Simulation summary

Within PET-OMat-S (machine-learned potential), cadmoselite (CdSe) is found to have a volume of 29.9 Å³/atom. When it is measured, the volume is 28.05 Å³/atom (diffraction).

HfSnS4 (Pc, no. 7) was studied in r²SCAN, where its volume equals 20.9 Å³/atom.

Na2H6SeSO10 (P1, no. 1) was studied in GGA-PBEsol, where its volume equals 11.2 Å³/atom.

SnMgO2 (P21/m, no. 11) was studied in r²SCAN, where its volume equals 16.1 Å³/atom.